Cs2TeSOF4 (space group Cm, no. 8)
functional: GGA-PBEsol
calculated lowest direct band-gap energy E_dir: 1.951 eV

Zn6ZrO8 (space group Fm-3m, no. 225)
functional: PBEsol+U+D3(BJ)-ATM
calculated lowest direct band-gap energy E_dir: 1.721 eV

Zn2SnGeN4 (space group I-4), -1% uniaxial strain along [001]
functional: LDA
calculated lowest direct band-gap energy E_dir: 0.833 eV

Ag2InAlSe4 (space group I-4, no. 82)
functional: rSCAN
calculated lowest direct band-gap energy E_dir: 1.014 eV

CsK4Cl5 (space group Immm), on the lattice of CsRb4Cl5
functional: DD-RSH-CAM+SOC
calculated lowest direct band-gap energy E_dir: 8.606 eV

ScAlPAs (space group R3m, no. 160), +0.5% equibiaxial strain in (11-20)
functional: B1WC
calculated lowest direct band-gap energy E_dir: 2.294 eV

elpasolite Cs2LiYBr6
functional: PBE0
calculated lowest direct band-gap energy E_dir: 6.092 eV
expt.: band gap 5.7 eV

CaN2Cl2 (space group C2/m, no. 12), +0.8% equibiaxial strain in (001)
functional: GW (G0W0@PBEsol)
calculated lowest direct band-gap energy E_dir: 9.543 eV

Cs3TeO4F (space group P-43m, no. 215), +1.5% equibiaxial strain in (111)
functional: rMS-RPBEl
calculated lowest direct band-gap energy E_dir: 3.532 eV

CaZn3SeTe3 (space group R3m, no. 160), -1.6% equibiaxial strain in (0001)
functional: HSE
calculated lowest direct band-gap energy E_dir: 2.267 eV

Ti3Si4C7 (space group R3m, no. 160), -1% equibiaxial strain in (10-10)
functional: HSE
calculated lowest direct band-gap energy E_dir: 1.935 eV
strain energy per atom: 3.230 meV per atom
average in-plane normal stress (+ tensile, − compressive): -4.589 GPa

Sn2HfSiO8 (space group Cmmm, no. 65)
functional: DD-RSH-CAM+SOC
calculated lowest direct band-gap energy E_dir: 5.579 eV

Ca6S5Se (space group C2/m, no. 12), -3% axial strain in the [100] direction
functional: HSE
calculated lowest direct band-gap energy E_dir: 3.855 eV

Ga4P3As (space group P3m1, no. 156), -0.5% equibiaxial strain in (11-20)
functional: GGA-PBEsol
calculated lowest direct band-gap energy E_dir: 0.893 eV

AlInSbBi (space group Pmm2, no. 25)
functional: HSE
calculated lowest direct band-gap energy E_dir: 0.186 eV

Sn3PO4F3 (space group R3)
functional: HSE
calculated lowest direct band-gap energy E_dir: 4.920 eV
expt.: optical gap 4.31 eV (at room temperature, by diffuse reflectance, on a powder)

AgCuCdSiSe4 (space group I-4)
functional: HSE
calculated lowest direct band-gap energy E_dir: 1.404 eV

Ba3ZnN2O (space group P4/mmm)
functional: WC
calculated lowest direct band-gap energy E_dir: 0.322 eV

Na3PSe4 (space group Pmn21)
functional: HSE
calculated lowest direct band-gap energy E_dir: 2.939 eV

AlTeSe (space group P1, no. 1), keeping the ScTeSe lattice
functional: GGA-PBEsol
remark: doubtful: the gap is so narrow that the bands may be crossed or inverted
calculated lowest direct band-gap energy E_dir: 0.995 eV

MgSc2GeO6 (space group P-3m1, no. 164), +1.6% equibiaxial strain in (0001)
functional: HSE
calculated lowest direct band-gap energy E_dir: 0.622 eV

N (space group Cmcm, no. 63), +1.5% axial strain in the [010] direction
functional: B1WC
calculated lowest direct band-gap energy E_dir: 9.246 eV
expt.: N2 (Pa-3): optical gap 8.5 eV (film, 6 K, VUV absorption)

tetragonal PbTiO3, [110], [001] shear strain component = +4.5%
functional: HSE
calculated lowest direct band-gap energy E_dir: 3.964 eV
strain energy per atom: 3.823 meV per atom
shear stress σs: 2.030 GPa

Na2SrAsF (space group P4/mmm, no. 123)
functional: evGW0@r²SCAN
calculated lowest direct band-gap energy E_dir: 1.857 eV